Calculated properties

MS-PBEl gives a Sb<sub>Bi</sub> center (next to 3 Al and 1 Ga) in rhombohedral ordered Ga<sub>0.5</sub>Al<sub>0.5</sub>Bi [R3m] (1 in every 14 substituted) (remark: doubtful: the k-mesh, or the interpolation on it, may be too coarse) a density of states within about 0.4 eV of the Fermi energy of 0.087 states/eV per atom.
r²SCAN gives hexagonal niobium telluride NbTe<sub>2</sub> [P-6m2] (remark: doubtful: it includes the strain energy of another functional's geometry) an E<sub>form</sub> of -0.5 eV/atom.
GGA-PBEsol predicts that tetragonal Mg-Sc-Cu compound Mg<sub>2</sub>Sc<sub>2</sub>Cu [I4/mmm] has a lowest zone-centre optic mode frequency (negative when imaginary) of 120.4 cm^-1.
WC predicts that a (11-20)-oriented trigonal Cd<sub>2</sub>MgSTe<sub>2</sub> surface [P3m1] (slab thickness = 11.0 Å) has a CBM depth below vacuum of 4.1 eV.
HISS+SOC predicts that a (001)-oriented monoclinic beryllium thallium bromide BeTlBr<sub>3</sub> surface [C2/m] (slab thickness = 21.7 Å) has a calculated band gap of 4.6 eV.
r²SCAN gives Ge substituting for Si (site 4 of 7) in Si6C [I-4m2] (4.17% Ge) a density of states within about 0.4 eV of the Fermi energy of 0.038 states/eV per atom.
r²SCAN predicts that monoclinic molybdenum cobalt nickel germanide Mo<sub>4</sub>Co<sub>3</sub>NiGe<sub>4</sub> [Pm] has a mean nearest-neighbour (NN) distance of cobalt for a coordination number of 4 of 2.326 Å and a mean nearest-neighbour (NN) distance of nickel for a coordination number of 4 of 2.323 Å.
HSE gives tetragonal SnGe<sub>7</sub>S<sub>2</sub>Se<sub>4</sub>Te<sub>2</sub> [I4mm] (remark: doubtful: it includes the strain energy of another functional's geometry) a ΔE<sub>mix</sub> vs. P4mm Sn<sub>4</sub>SSe<sub>2</sub>Te and P4mm Ge<sub>4</sub>SSe<sub>2</sub>Te of -2.294 meV atom⁻¹.
HISS+SOC predicts that a (100)-oriented tetragonal Mg-Hf-Bi compound MgHfBi surface [P4/nmm] (slab thickness = 10.8 Å) (remark: doubtful: it includes the strain energy of another functional's geometry) has a surface energy γ of 1.1 J m⁻².
When Ca2CdSb2 (Pnma) is measured, the volume is 29.25 Å³/atom (120 K, diffraction). r²SCAN gives orthorhombic calcium cadmium antimonide Ca<sub>2</sub>CdSb<sub>2</sub> [Cmc2<sub>1</sub>] a mean atomic volume of 30 A^3/atom.
r²SCAN+rVV10 gives a Co<sub>Ni</sub> center (12-fold site) in tetragonal cerium nickel silicide CeNi<sub>9</sub>Si<sub>2</sub> [I4<sub>1</sub>/amd] (1 in every 18 substituted) (remark: doubtful: it includes the strain energy of another functional's geometry) a substitution energy of 0.5 eV.
r²SCAN gives the (110) surface of RhPtNiGa [F-43m] (4.2 Å film) (remark: doubtful) an E<sub>vac</sub> − E<sub>F</sub> of 4.9 eV.